When Sb2CoNiO6 (P4mm) is calculated with PBEsol, the volume per atom is 11.1 A^3/atom. When rhombohedral WTaC₂ (R-3m) (-1.5% (10-10) biaxial strain) is calculated with PET-MAD-S 1.6 (machine-learned potential), the volume per atom is 10.5 A^3/atom. We ran PBEsol on orthorhombic Co₄V₄N (Imm2) (uniaxial [010] strain of -2%) and found that its volume per atom is 10.7 A^3/atom. We ran LDA on tetragonal germania (I-4m2) and found that its volume per atom is 15.9 A^3/atom. In the lab, GeO2 (P42/mnm) shows a volume of 9.21 Å³/atom (diffraction). When Cs2CdSeSO6 (R3m) (at 1.5 GPa) is calculated with LAK, the volume per atom is 17.9 A^3/atom. We ran PBE on tetragonal Y₂TbO₄Cl (P4/mmm) (P = 3 GPa) and found that its volume per atom is 16.4 A^3/atom. When rhombohedral ordered Ga₀.₅Al₀.₅Sb (R3m) is calculated with PBEsol, the volume per atom is 29.0 A^3/atom. We ran rigid-ion Morse (force field) on trigonal ordered Mg₀.₅Zn₀.₅O (P3m1) and found that its volume per atom is 11.8 A^3/atom. We ran PBE on rhombohedral Hf₅C₂N₃ (R-3m) (+2.4% (0001) biaxial strain) and found that its volume per atom is 12.4 A^3/atom. We ran RPBE on trigonal InCuAg (P3m1) and found that its volume per atom is 18.7 A^3/atom. When tetragonal Al₄Sr (I4/mmm) (uniaxial [001] strain of -1.5%) is calculated with revPBE+D3(BJ), the volume per atom is 20.9 A^3/atom. We ran PBEsol on orthorhombic PbGeSTe (Pmm2) and found that its volume per atom is 26.6 A^3/atom.